Q: What does r2SCAN0 give for tetragonal RbCaF3?
A: The mean atomic volume is 17.3 A^3/atom.
In experiments on RbCaF3 (Pm-3m), the volume is 17.56 Å³/atom (diffraction).

Q: What does r2SCAN+U give for Sr4NiTaO8 in Imma?
A: The mean atomic volume is 13.8 A^3/atom.

Q: What does r²SCAN give for Mn5AlGe2 in Cmcm?
A: The mean atomic volume is 14.2 A^3/atom.

Task: estimate the r²SCAN result for CaEu4Br4F6 in I4mm.
Answer: mean atomic volume 20.1 A^3/atom

Task: estimate the GGA-PBE result for HgGeB2O6 in I212121.
Answer: mean atomic volume 35.8 A^3/atom

Q: What does r²SCAN give for Mo6Mn6P7 in P-6?
A: The mean atomic volume is 13.7 A^3/atom.

Task: estimate the r2SCAN+U result for FeB2O4 in I-42d.
Answer: mean atomic volume 9.4 A^3/atom

Task: estimate the GGA-PBE result for Sc2H in Pn-3m.
Answer: mean atomic volume 17.2 A^3/atom

Q: What does r²SCAN give for GdRu4Si4 in P4/nmm?
A: The mean atomic volume is 14.7 A^3/atom.

Q: What does r2SCANh give for half-Heusler LiCdP in F-43m?
A: The mean atomic volume is 18.8 A^3/atom.

Q: What does r²SCAN give for Th4Pa3Re3 in P63mc?
A: The mean atomic volume is 25.8 A^3/atom.

Q: What does GGA-PBE give for Li3Y2Sb3 in R-3m?
A: The mean atomic volume is 23.4 A^3/atom.

Task: estimate the HSE result for Al(CO3)(OH) in Cc.
Answer: mean atomic volume 10.5 A^3/atom

Task: estimate the r²SCAN result for Li2Mn3Cl2F8 in Cm.
Answer: mean atomic volume 14.3 A^3/atom

Task: estimate the GGA-PBEsol result for BaLa2Ni2O7 in I4/mmm.
Answer: mean atomic volume 12.4 A^3/atom

Task: estimate the GGA-PBE result for Fe2Hf5O13 in C2/m.
Answer: mean atomic volume 13.9 A^3/atom

Task: estimate the r2SCAN+rVV10 result for CsKI2 in R-3m.
Answer: mean atomic volume 49.3 A^3/atom

Q: What does GGA-PBE give for LuHTe in P-6m2?
A: The mean atomic volume is 18.4 A^3/atom.

Task: estimate the r²SCAN result for K4MnOF4 in R3m.
Answer: mean atomic volume 17.2 A^3/atom

Q: What does r²SCAN give for Rb2AgFeF6 in Fm-3m?
A: The mean atomic volume is 16.2 A^3/atom.

Q: What does r²SCAN give for LiTe in P42/mcm?
A: The mean atomic volume is 27.6 A^3/atom.

Task: estimate the r²SCAN result for MgTiSn in P4/nmm (treated as non-magnetic).
Answer: mean atomic volume 21.6 A^3/atom

Q: What does r²SCAN give for Rb3PdH5 in P4/mbm?
A: The mean atomic volume is 20.0 A^3/atom.
Experimentally, Rb3PdH5 (P4/mbm) has a volume of 20.24 Å³/atom (diffraction).

Task: estimate the r2SCAN+rVV10 result for SmTe2 in P4/nmm.
Answer: mean atomic volume 30.0 A^3/atom

Q: What does r2SCAN+U give for LiCrTcO4 in P21?
A: The mean atomic volume is 10.2 A^3/atom.

Q: What does GGA-PBE give for MnO in P42/mnm?
A: The mean atomic volume is 13.5 A^3/atom.
Experimentally, MnO (Fm-3m) has a volume of 11.02 Å³/atom (diffraction).

Q: What does GGA-PBE give for MgTiCo2 in Fm-3m?
A: The mean atomic volume is 13.1 A^3/atom.

Task: estimate the HSEsol result for NaYSiS4 in Ama2.
Answer: mean atomic volume 21.0 A^3/atom

Q: What does r²SCAN give for NaCuAlF6 in P4mm?
A: The mean atomic volume is 12.3 A^3/atom.

Q: What does r²SCAN give for NaLuSn in Pnma?
A: The mean atomic volume is 29.6 A^3/atom.

Task: estimate the GGA-PBE result for LiRh4Al8 in I4/mmm.
Answer: mean atomic volume 15.6 A^3/atom

Q: What does r²SCAN give for CaAc2P2 in P4/nmm?
A: The mean atomic volume is 34.2 A^3/atom.